- defect zinc blende Si3P4, -0.75% equibiaxial strain in (110): vdW-DF calculated smallest direct gap 0.668 eV
- BaY (space group Cmmm): r²SCAN lowest optical phonon at the zone centre (negative if imaginary) 14.80 cm⁻¹
- CO2 (space group R-3m, no. 166), under an applied pressure of 3 GPa: GW (G0W0@r2SCAN) calculated band gap 10.73 eV
- Ti3N (space group R-3c, no. 167): GGA-PBEsol formation energy -1.07 eV per atom
- In2N (space group R-3m): r2SCAN+D3(BJ) lowest optical phonon at the zone centre (negative if imaginary) 37.63 cm⁻¹
- ZnAlNO (space group Pmc21): r²SCAN volume 11.0 Å³ per atom
- Zn3Hg2STe4 (space group R3m, no. 160), lattice fixed to that of Cd2Zn3STe4: r²SCAN mean distance to the nearest neighbour 2.598 Å, mean distance from the Hg site to its 4 nearest neighbours 2.786 Å
- Ti6Ga2N (space group I4/mmm): r²SCAN density of states within about 0.2 eV of the Fermi level 1.026 states/eV per atom
- ε-Ti2N (space group P42/mnm, no. 136), -0.75% strain applied along the [110] axis: GGA-PBEsol lowest optical phonon at the zone centre (negative if imaginary) 78.66 cm⁻¹
- 3R-MoSe2 (space group R3m, no. 160): HSE06+D3 calculated band gap 1.46 eV; vs measured: MoSe2 (R3m): optical gap = 1.54 eV (nanostructure, 1 layer, photoluminescence)
- SrBaSeSO8 (space group P3m1, no. 156), -1% equibiaxial strain in (10-10): GGA-PBEsol energy relative to the unstrained cell -0.002 meV/atom, mean in-plane stress, positive in tension -0.575 GPa
- AuLi3Se2 (space group R-3c, no. 167): MACE-MPA-0 (machine-learned potential) bulk modulus 32 GPa
- BiLi2SbSe4 (space group P2/m, no. 10): GGA-PBEsol calculated band gap 0.67 eV
- α-Ti (space group P63/mmc), +0.5% uniaxial strain along [11-20]: AM05 volume 16.7 Å³ per atom; vs measured: unstrained Ti (P63/mmc): volume = 17.66 Å³/atom (diffraction)
- CuSrGe3 (space group I4mm, no. 107), lattice fixed to that of SrPtGe3: HSE lowest optical phonon at the zone centre (negative if imaginary) 91.64 cm⁻¹
- Ga3AlP2Sb2 (space group C2, no. 5), -2% equibiaxial strain in (100): HSE calculated band gap 1.69 eV